- monoclinic PtZrSe4 (space group #12): PET-MAD-S 1.6 (machine-learned potential) (remark: doubtful: it includes the strain energy of another functional's geometry) formation energy -0.9 eV/atom
- triclinic In2Li2SiGe3O12 (space group #1): MACE-MPA-0 (machine-learned potential) bulk modulus 90 GPa
- Ge2STe (space group Pm): PBE lowest optical phonon at the zone centre (negative if imaginary) 56.89 cm⁻¹
- trigonal WCs4SeO6 (space group #143): r²SCAN (remark: doubtful: it includes the strain energy of another functional's geometry) formation energy -1.8 eV/atom
- ψ-In2Au3: PBEsol lattice constant a 4.591 Å, lattice constant c 5.662 Å, density 13.18 g/cm³, mean distance to the nearest neighbour 2.781 Å [measured: a = 4.537, c = 5.659 Å (X-ray diffraction)]
- tetragonal Ti2SrBaO6 (space group #107): PBEsol lattice constant a 5.557 Å, lattice constant c 7.933 Å, density 5.649 g/cm³, mean distance to the nearest neighbour 2.083 Å, shortest distance from Ba to its first shell of neighbours 2.754 Å, longest distance from Ba to its first shell of neighbours 2.830 Å
- HfZrTi2O8 (space group C222), -2% biaxial strain in the (100) plane: CHGNet 0.3.0 (machine-learned potential) volume 13 Å³/atom
- PbTiO3 (space group Pm-3m), on the lattice of PbSnO3: GW (G0W0@PBE) calculated smallest direct gap 2.795 eV
- tetragonal MgGeO2 (space group #99), under 6 GPa: GLLB-SC electron effective mass 0.49 m_e
- cubic perovskite CsHgF3 (space group Pm-3m): r²SCAN volume 20 Å³/atom [measured: volume 19.09 Å³/atom (diffraction)]
- tetragonal NbKO3, uniaxial ε_[100] = +2.4%, ε⊥ = 0: HSE06 calculated smallest direct gap 3.658 eV
- La3Pb7 (space group Cmmm): r2SCAN+rVV10 (remark: doubtful: it includes the strain energy of another functional's geometry) formation energy -0.6 eV/atom
- tetragonal TaRuPb2O6 (space group #123), uniaxially strained by -1% along [001]: PBEsol density of states within about 0.2 eV of the Fermi level 0.322 states/eV per atom, spin polarisation near the Fermi level -36.38 %, largest spin moment on one atom 0.695 μB, energy relative to the unstrained cell 1.454 meV/atom, uniaxial stress, positive in tension -3.455 GPa
- M'-type TaYO4, biaxially strained by +1% in the (100) plane: TPSS (remark: doubtful: the k-points may have missed a band edge, or a crossing of bands) electron effective mass 1.72 m_e
- orthorhombic PdMgF4 (space group #65), biaxially strained by +2% in the (010) plane: PBE volume 13 Å³/atom
- InAlPSb (space group Pmm2): revPBE+D3(BJ) calculated band gap 0.4 eV
- cubic CdAu3 (space group #221), under 3 GPa: vdW-DF-C09 density of states within about 0.2 eV of the Fermi level 0.294 states/eV per atom
- cubic perovskite RuSrO3, under 7.5 GPa: PBE volume 12 Å³/atom [measured: RuSrO3 (Pnma) at ambient pressure: volume 12.08 Å³/atom (diffraction)]
- tetragonal SnRh2Ir (space group #139): PBE volume 16 Å³/atom
- rhombohedral AlFeO3 (space group #155), under 6 GPa: PBEsol volume 9 Å³/atom [measured: AlFeO3 (Pna21) at ambient pressure: volume 9.85 Å³/atom (298 K, diffraction)]
- trigonal ReWSe2Te2 (space group #156): PBE+D3(BJ) density of states within about 0.2 eV of the Fermi level 0.515 states/eV per atom
- tetragonal IrLaSi3 (space group #107), biaxially strained by -3% in the (001) plane: PBEsol lowest optical phonon at the zone centre (negative if imaginary) 122.0 cm⁻¹
- orthorhombic Zn3MgO4 (space group #38), uniaxially strained by -3% along [010]: rigid-ion Morse (force field) volume 12 Å³/atom
- orthorhombic SiC (space group #51): RPBE density of states within about 0.2 eV of the Fermi level 0.203 states/eV per atom, mean Fermi velocity 7.897 10⁵ m/s
- trigonal Nb2C (space group #164): PBEsol (remark: doubtful) Drude plasma energy (mean over directions) 3.240 eV, Drude plasma energy (in the basal plane) 3.212 eV
- MgCd4Zn3O8 (space group Pm), +1.2% uniaxial strain along [001]: HSE06@PBE calculated band gap 1.8 eV
- hexagonal Ni3Mo2P (space group #194), biaxially strained by -1.5% in the (10-10) plane: SevenNet-l3i5 (machine-learned potential) volume 12 Å³/atom
- pyrite-type Bi2Pt: PBE volume 27 Å³/atom [measured: volume 25.09 Å³/atom (diffraction)]
- orthorhombic PVO4 (space group #65), biaxially strained by -1.2% in the (001) plane: PBEsol longest distance from O to its first shell of neighbours 1.757 Å, strain normal to the (001) plane 0.901 %
- HfZrGe2O8 (space group I-4), -2% biaxial strain in the (001) plane: PBEsol electron effective mass 0.79 m_e
- monoclinic W2SSe3 (space group #12), (100) in-plane biaxial strain of +3%, no out-of-plane cell relaxation: GFN1-xTB (tight binding) energy relative to the unstrained cell 20.82 meV/atom, mean in-plane stress, positive in tension 5.718 GPa
- trigonal Cd8SSe4Te3 (space group #156), biaxially strained by +1% in the (0001) plane: PBE volume 32 Å³/atom